Simulation summary

HSE06 run on orthorhombic InCaBaN (Cmcm) finished: theoretical Eg = 0.00 eV
HSE06 run on triclinic SnCrSe2 (P1) finished: theoretical Eg = 1.21 eV
r2SCAN+rVV10 run on InGa2AlSe6 (C2/c) finished: theoretical Eg = 0.74 eV
r2SCAN run on YPdGa (P-62m) finished: theoretical Eg = 0.00 eV
r2SCAN run on Ru2O3F3 (R-3) finished: theoretical Eg = 0.13 eV
HSE06 run on P (Amm2) finished: theoretical Eg = 1.53 eV; vs experimental value: P (black phosphorus (orthorhombic, layered), Cmce): band gap = 0.28 eV (12 K, FTIR reflectivity)
HSE06 run on RbBe2PuCl8 (R-3) finished: theoretical Eg = 3.63 eV
r2SCAN run on tetragonal BeCdS2 (P-4m2) finished: theoretical Eg = 2.68 eV
HSE06 run on orthorhombic ThCaBr6 (Pmma) finished: theoretical Eg = 3.29 eV
HSE06 run on hexagonal Ba2Li2SbAs (P-6m2) finished: theoretical Eg = 1.34 eV
r2SCAN+U run on rhombohedral VBe2TlF8 (R-3) finished: theoretical Eg = 1.96 eV
HSE06 run on monoclinic C16H8O8Th (C2/c) finished: theoretical Eg = 3.87 eV
HSE06 run on rhombohedral Cd4CsAs3 (R-3m) finished: theoretical Eg = 0.08 eV
HSE06 run on MnAl2O4 spinel (Fd-3m) finished: theoretical Eg = 4.59 eV
r2SCAN run on monoclinic AlGa (C2/m) finished: theoretical Eg = 0.00 eV
HSE06 run on tetragonal ZnPdSrSb2 (P4/nmm) finished: theoretical Eg = 0.00 eV